* Pb2TiSnO6 [P4/mmm]: DFT (PBE) lattice constant a 4.053 Å, c-axis lattice parameter 8.052 Å, volumetric mass density 8.497 g/cc, average nearest-neighbor distance ⟨d_NN⟩ 2.156 Å
* MoPt2-type VNi2, (010) biaxial strain, ε = -0.75%: DFT (PBEsol) lattice constant a 2.478 Å, unit-cell parameter b 3.553 Å, c-axis lattice parameter 7.449 Å, volumetric mass density 8.523 g/cc, average nearest-neighbor distance ⟨d_NN⟩ 2.471 Å, d_min(Ni–first shell) 2.471 Å; vs measured: VNi2 (Immm): a = 2.559, b = 3.549, c = 7.641 Å (diffraction, on the paper's own axes)
* Ba2NbSnO6 [P4/mmm], at 5 gigapascals: DFT (PBEsol) lattice constant a 4.080 Å, c-axis lattice parameter 8.194 Å, volumetric mass density 7.089 g/cc, average nearest-neighbor distance ⟨d_NN⟩ 2.194 Å, average of the 6 shortest interatomic distances from the Nb site 2.023 Å
* HfTa2C3 [Immm], (001) biaxial strain, ε = +2.25%: DFT (PBEsol) lattice constant a 3.248 Å, unit-cell parameter b 4.588 Å, c-axis lattice parameter 9.409 Å, volumetric mass density 13.65 g/cc, average nearest-neighbor distance ⟨d_NN⟩ 2.252 Å, d_min(Ta–first shell) 2.245 Å
* HfSiC2 [P63mc], (0001) biaxial strain, ε = +0.8%: DFT (PBE) lattice constant a 3.341 Å, c-axis lattice parameter 11.16 Å, volumetric mass density 7.097 g/cc, average nearest-neighbor distance ⟨d_NN⟩ 1.985 Å, d_min(Si–first shell) 1.903 Å, largest Si–ligand distance in the first coordination shell 2.013 Å
* GeSi2O6 [C2], (100) biaxial strain, ε = -0.8%: DFT (PBEsol) lattice constant a 8.707 Å, unit-cell parameter b 4.892 Å, c-axis lattice parameter 5.467 Å, volumetric mass density 3.206 g/cc, average nearest-neighbor distance ⟨d_NN⟩ 1.638 Å, d_min(Ge–first shell) 1.739 Å
* Sn4GeSeTe4 [R3m]: DFT (PBE) lattice constant a 4.412 Å, c-axis lattice parameter 55.58 Å, volumetric mass density 6.044 g/cc, average nearest-neighbor distance ⟨d_NN⟩ 3.005 Å, d_min(Te–first shell) 2.931 Å, largest Te–ligand distance in the first coordination shell 3.363 Å
* Ag4SbAs [P4mm]: DFT (PBE) lattice constant a 4.255 Å, c-axis lattice parameter 6.765 Å, volumetric mass density 8.514 g/cc, average nearest-neighbor distance ⟨d_NN⟩ 2.776 Å, d_min(Sb–first shell) 2.752 Å, largest Sb–ligand distance in the first coordination shell 3.011 Å
* tetragonal HfO2, (001) biaxial strain, ε = +1.5%: DFT (PBEsol) lattice constant a 3.605 Å, c-axis lattice parameter 5.102 Å, volumetric mass density 10.54 g/cc, average nearest-neighbor distance ⟨d_NN⟩ 2.072 Å, d_min(Hf–first shell) 2.072 Å, largest Hf–ligand distance in the first coordination shell 2.072 Å; vs measured: unstrained HfO2 (phase not stated): density 10 g/cm³
* K2Na4Mn3O6 [C2/c]: PBE+U lattice constant a 12.71 Å, unit-cell parameter b 13.12 Å, c-axis lattice parameter 6.425 Å, β (conventional cell) 118.5 degrees
* CuSn3 [C2/m], at 6 gigapascals: DFT (PBEsol) lattice constant a 6.664 Å, unit-cell parameter b 3.151 Å, c-axis lattice parameter 8.076 Å, volumetric mass density 8.301 g/cc, average nearest-neighbor distance ⟨d_NN⟩ 2.719 Å, d_min(Cu–first shell) 2.629 Å
* KCo2O3 [R-3m]: PBE+U lattice constant a 5.723 Å, c-axis lattice parameter 18.56 Å
* WSTe [P63mc]: r2SCAN+D3(BJ) lattice constant a 3.343 Å, c-axis lattice parameter 13.16 Å, volumetric mass density 8.961 g/cc, average nearest-neighbor distance ⟨d_NN⟩ 2.522 Å
* Ti4C3 [R-3m]: DFT (PBEsol) lattice constant a 3.517 Å, c-axis lattice parameter 24.22 Å, volumetric mass density 4.367 g/cc, average nearest-neighbor distance ⟨d_NN⟩ 2.064 Å, d_min(C–first shell) 2.032 Å, largest C–ligand distance in the first coordination shell 2.219 Å
* TlGaTe2 [I4/mcm], -1.5% uniaxial strain along [001]: DFT (PBEsol) lattice constant a 8.384 Å, c-axis lattice parameter 6.664 Å, volumetric mass density 7.504 g/cc, average nearest-neighbor distance ⟨d_NN⟩ 2.821 Å, d_min(Te–first shell) 2.651 Å, largest Te–ligand distance in the first coordination shell 2.651 Å; vs measured: unstrained TlGaTe2 (I4/mcm): a = 8.429 Å
* Mo4SSe7 [Pm], -2.4% uniaxial strain parallel to [100]: PBE+D3(BJ) lattice constant a 5.507 Å, unit-cell parameter b 3.277 Å, c-axis lattice parameter 12.69 Å, volumetric mass density 7.020 g/cc, average nearest-neighbor distance ⟨d_NN⟩ 2.478 Å, d_min(Se–first shell) 2.503 Å